First-principles data

Task: estimate the r2SCAN+rVV10 result for TlHgCl3 (space group Pnma).
Answer: cell volume per atom 27.8 Å3/atom

Task: estimate the HSE06 hybrid DFT result for CoCrO(AsO4) (space group C2/c, monoclinic).
Answer: cell volume per atom 11.6 Å3/atom

Task: estimate the r2SCAN meta-GGA result for SnMo4O6 (space group P4/mbm, tetragonal).
Answer: cell volume per atom 11.9 Å3/atom

Q: What does r2SCAN meta-GGA give for Ca2LaVO6 (space group Cmc21, orthorhombic)?
A: The cell volume per atom is 14.7 Å3/atom.

Q: What does DFT (PBE) give for full-Heusler Fe2TiSi?
A: The cell volume per atom is 11.5 Å3/atom.

When PdBi2 (I4/mmm) is measured, the volume is 24.46 Å³/atom (diffraction).
Q: What does r2SCAN meta-GGA give for PdBi2 (space group Pnnm, orthorhombic)?
A: The cell volume per atom is 26.7 Å3/atom.

Q: What does DFT (PBE) give for CrBeB (space group Cmcm, orthorhombic)?
A: The cell volume per atom is 8.6 Å3/atom.

When K2GeF6 (P-3m1) is measured, the volume is 14.13 Å³/atom (diffraction).
Task: estimate the DFT (PBE) result for K2GeF6 (space group P-3m1).
Answer: cell volume per atom 15.3 Å3/atom